Simulation summary

HSE06 hybrid DFT predicts that indium monoiodide (InI) (#63) (on the r2SCAN+rVV10 structure) (remark: on the structure from r²SCAN+rVV10) has an electronic permittivity of 8.72. In the lab, InI (Cmcm) shows an electronic permittivity of 7.7.

PBEsol+U predicts that Ba2CoWO6 (#225) (on the r2SCAN structure) (remark: on the structure from r²SCAN) has an electronic permittivity of 5.22.

B3LYP predicts that BaSm2ZnO5 (#62) has an electronic permittivity of 4.02.

RPBE gives PbF2 (Fm-3m) an electronic permittivity of 3.20. As measured, it has an electronic permittivity of 2.9 (fluorite, approximate value).

r2SCAN meta-GGA gives rhombohedral dibismuth tritelluride (#166) (on the r2SCAN+D4 structure) an electronic permittivity of 23.0. In experiments on it, the electronic permittivity is 85 (single crystal, in the basal plane, infrared optics).

B3LYP gives orthorhombic elemental iodine (#64) (remark: it relaxed far from the starting structure) an electronic permittivity of 3.13.

RPBE gives NaCl-type sodium iodide an electronic permittivity of 3.12. Experiment gives NaI (Fm-3m) an electronic permittivity of 2.91 (NaCl structure, square of refractive index).

PBE+U gives cubic cobaltous oxide (#225) an electronic permittivity of 6.20. Experimentally, CoO (Fm-3m) has an electronic permittivity of 5.3 (experimental column of Table I).

r2SCAN meta-GGA predicts that chalcopyrite CdSnP2 (I-42d) (on the r2SCAN+D4 structure) has an electronic permittivity of 10.6. As measured, it has an electronic permittivity of 10 (chalcopyrite).

HSE06 hybrid DFT gives rock-salt MgS (Fm-3m) an electronic permittivity of 4.95. Experimentally, it has an electronic permittivity of 5.1 (rock salt).

PBE+D3 gives BaFeF4 (#36) an electronic permittivity of 2.80.

B3LYP gives erbium ferrite orthoferrite an electronic permittivity of 5.26.